{"compound": "tetragonal Ti3Ge", "space_group": "P4_2/n", "system": "(110) slab", "method": "the study of adsorption in HSE06+D4 (starting from r2SCAN's structures)", "ΔE_ads of H (HSE06-D4) [eV]": -1.16, "ΔE_ads of N (HSE06-D4) [eV]": -2.32, "HSE06-D4 adsorption energy of H relative to that of N [eV]": 1.16}
{"compound": "perovskite LaTiO3", "space_group": "Pnma", "system": "(121) slab", "method": "r2SCAN+rVV10", "γ_surf [J/m²]": 1.44}
{"compound": "Th2S3-type Ti2O3", "method": "HSE", "calculated minimum vertical gap between the valence and conduction bands [eV]": 0.96}
{"compound": "ferroelectric LiNbO3", "space_group": "R3c", "system": "(11-20) surface", "method": "r2SCAN+rVV10", "EA (semi-local DFT) [eV]": 4.41, "E_vac − E_VBM (semilocal DFT) [eV]": 8.41, "lab value": "LiNbO3 (R3c): electron affinity = 1.5 eV"}
{"compound": "rhombohedral La3BiO6", "space_group": "R-3", "method": "HSE", "calculated band gap [eV]": 3.87}
{"compound": "monoclinic LiLaO2", "space_group": "P2_1/c", "method": "r²SCAN", "theoretical density [g/cm3]": 5.64, "formation energy with respect to competing phases [meV per atom]": 10, "E_coh per atom [eV per atom]": 5.83}
{"compound": "tetragonal BaCuSe2", "space_group": "P4/nmm", "method": "HSEsol", "ΔH_f [eV per atom]": -1.27}
{"compound": "Ca2Rh3Ga9", "space_group": "C2/c", "method": "r²SCAN", "average volume per atom [Å³/atom]": 16.8}
{"compound": "tetragonal ThMgPb", "space_group": "I4/mmm", "system": "(001) slab", "method": "r²SCAN", "workfunction [eV]": 3.10}
{"compound": "rhombohedral HfBr", "space_group": "R-3m", "method": "r2SCAN+rVV10", "average volume per atom [Å³/atom]": 24.1}
{"compound": "orthorhombic CaYCu3", "space_group": "Cmcm", "method": "r²SCAN", "average volume per atom [Å³/atom]": 20.5}
{"compound": "elpasolite Cs2NaYBr6", "space_group": "Fm-3m", "method": "HSE", "calculated band gap [eV]": 5.45}
{"compound": "AlSbO4", "space_group": "I41md", "method": "TASK", "TASK-calculated energy separation between the lowest direct gap and the fundamental gap [eV]": 0.00}
{"compound": "Th3RuTe2", "space_group": "C2/m", "system": "(001) surface", "method": "r2SCAN+rVV10", "γ_surf [J/m²]": 1.00}
{"compound": "monoclinic Fe3Ir2", "space_group": "C2/m", "system": "dilute Sb dopant", "method": "r²SCAN", "E_sol(Sb) [eV]": 0.82, "heat of solution of antimony at its solubility limit [eV]": 1.33, "ΔV per Sb atom [Å³]": 8.4}
{"compound": "monoclinic Cu2GeO3", "space_group": "Cc", "system": "(010) slab", "method": "r²SCAN", "IP [eV]": 5.03}
{"compound": "La5C2Cl9", "space_group": "P-1", "method": "r²SCAN", "elongation of the equilibrium crystal shape": 1.15, "ECS flatness": 1.25, "Wulff area fraction of the main facet family [%]": 27, "Wulff-shape surface energy Σγ_hkl A_hkl/ΣA_hkl [J/m²]": 0.362, "ΔE_f (5 nm particle) [eV per atom]": -2.220}
{"compound": "BiMg2O2(AsO4)", "space_group": "Cmcm", "method": "r2SCAN+rVV10", "theoretical density [g/cm3]": 5.53, "formation energy with respect to competing phases [meV per atom]": 19, "E_coh per atom [eV per atom]": 4.74}
{"compound": "tetragonal Ag2InBSe4", "space_group": "I-4", "method": "HSE", "calculated band gap [eV]": 1.56}
{"compound": "triclinic WPd72Si23", "space_group": "P1", "method": "r²SCAN", "ΔH_f [eV per atom]": -0.57}
{"compound": "orthorhombic Mn2Rh3Al", "space_group": "Cmmm", "method": "r²SCAN", "maximum on-site magnetic moment [μB]": 3.87, "μ_0M_s [T]": 0.00, "magnitude of the spin polarization at the Fermi level [%]": 0.00, "energetic preference for ferromagnetism over the lowest-lying alternative ordering [meV per magnetic atom]": -35}
{"compound": "ZrGeO4", "space_group": "I41/a", "method": "r²SCAN", "average volume per atom [Å³/atom]": 10.5, "lab value": "volume = 10.41 Å³/atom (diffraction)"}
{"compound": "rock-salt InAs", "system": "Cl in an interstitial position", "method": "r²SCAN", "Cl-induced change in net cell magnetic moment (one atom added) [μB]": 0.00}
{"compound": "rhombohedral La3MoO6", "space_group": "R-3", "method": "r2SCAN+U", "K_0 [GPa]": 124}